DFT results

With r2SCAN, we obtain for Be₈Al₈MoSi₇N₂₄ (P1) a K0 of 217 GPa. With r²SCAN+rVV10, we obtain for AgHg₃Cl₈ (P-1) a K0 of 19 GPa. With r²SCAN+rVV10, we obtain for GeSb₂Te₄ (R3m) a K0 of 33 GPa. With r2SCAN, we obtain for C11b NbSi₂ (I4/mmm) a K0 of 180 GPa. Experiment gives NbSi2 (P6222) a bulk modulus of 191.5 GPa (single crystal, resonant ultrasound spectroscopy). With r²SCAN+rVV10, we obtain for emplectite BiCuS₂ a K0 of 61 GPa. Calculations on BaGa₂As₂ (P2/m) with r2SCAN yield a K0 of 53 GPa. Calculations on Cu₆InO₈ (Fm-3m) with r2SCAN yield a K0 of 150 GPa. With r2SCAN, we obtain for Na₂ZrGe₂O₇ (P-1) a K0 of 80 GPa. With r2SCAN, we obtain for YThZn₁₇ (R3m) a K0 of 99 GPa. Calculations on TiV2O7 (Pa-3) with r²SCAN+U yield a K0 of 68 GPa. Calculations on scheelite-type PbMoO₄ with r²SCAN+rVV10 yield a K0 of 80 GPa. In experiments on it, the bulk modulus is 72.29 GPa (298 K, adiabatic, Hill average from single-crystal elastic constants, ultrasonic pulse). Calculations on BaNiSi₂ (Cmcm) with r2SCAN yield a K0 of 76 GPa. With r2SCAN, we obtain for Be₁₅InSi₁₆As₃₂ (I-4) a K0 of 83 GPa. With r²SCAN+rVV10, we obtain for Rb₂Hg₃Br₈ (Cm) a K0 of 11 GPa. With r2SCAN, we obtain for Hg5In2S8 (I-4m2) a K0 of 43 GPa. With r²SCAN+rVV10, we obtain for BaCu₂O₂ (I4₁/amd) a K0 of 80 GPa.